[r2SCANh] HgZr2O4F2 [C2/m]: volume = 12.6 Å³/atom
[HSE06] Ba2PbHfO6 [R32]: calculated band gap = 2.72 eV
[r2SCAN+U] Mn2CrF6 [P4_2/mnm]: density = 3.82 g/cm³, energy above competing phases = 41 meV/atom
[r2SCAN] Ca2Rh5B4 [Fmmm]: volume = 13.6 Å³/atom [expt.: volume = 13.54 Å³/atom (diffraction)]
[r2SCAN] W2Ir6B [P-3m1]: calculated band gap = 0.00 eV
[r2SCAN] YSc2ZrN4 [I4/mmm]: volume = 12.3 Å³/atom
[HSE06] LiBaPb2MgF9 [Cm]: magnetic moment = 0.00 μB/atom
[HSE06] Cs2NbVBr6 [P-3m1]: calculated band gap = 2.75 eV
[r2SCAN] LiSrVO4 [P21/c]: calculated least direct gap = 4.27 eV
[PBE] La3Al4B12 [P4/mmm]: bulk modulus = 125 GPa
[r2SCAN+rVV10] BaReO3Cl3 [P31c]: calculated least direct gap = 2.94 eV
[r2SCAN+U] VO2F [Cc]: magnetic moment = 0.00 μB/atom
[r2SCAN+rVV10] β-NaVO3 [Pnma]: shear modulus = 24 GPa, Young's modulus = 60 GPa
[HSE06] CsCl-type AgBr [Pm-3m]: calculated least direct gap = 2.62 eV, density = 6.75 g/cm³, energy above competing phases = 225 meV/atom [expt.: AgBr (Fm-3m): density = 6.47 g/cm³ (single crystal, 293 K); AgBr (phase not stated): smallest direct gap = 4.44 eV (4.2 K, exciton peak plus binding energy, optical absorption)]
[r2SCAN] TlCuMn3Se4 [Cmme]: largest atomic moment = 4.07 μB, magnetisation = 0.00 T, lead of parallel spins over the best other order = -348 meV per magnetic atom
[PBE] Mn2O(PO4) [I41/amd]: largest atomic moment = 3.68 μB, magnetisation = 0.00 T, size of the spin polarisation at Fermi level = 0.0 %, lead of parallel spins over the best other order = -69 meV per magnetic atom